Simulation summary

Q: What does PBE give for InGa5P3As3 [P3m1] (at 4.5 GPa)?
A: The volume is 21.8 Å³/atom.

Q: What does PW91 give for vanadia [I4/mmm]?
A: The volume is 15.6 Å³/atom.
Experiment gives V2O5 (Pmmn) a volume of 12.80 Å³/atom (292 K, diffraction).